DFT results

crystal  symmetry  system  functional  remark  result  measured
ordered Ga<sub>0.5</sub>Al<sub>0.5</sub>Sb  R3m, rhombohedral  -  HSE06@PBE  -  computed bandgap energy 0.64 eV  -
fcc Cu(111) slab  -  film thickness 4.1 Å  DFT (LDA)  -  computed bandgap energy 0.00 eV  bulk Cu (Fm-3m): band gap 0 eV (a metal, no gap)
Ni<sub>3</sub>IrSi<sub>4</sub>  Pm, monoclinic  neutral Si-on-Ni antisite (site 1 of 3), vs. pure elements, 32 atoms/cell  DFT-PBE  doubtful: it includes the strain energy of another functional's geometry  E<sub>f</sub> 2.40 eV  -
TaWS4  Cm  sheet, 1 layer  PBE+D3(BJ)  -  ΔH<sub>f</sub> -0.94 eV per atom  -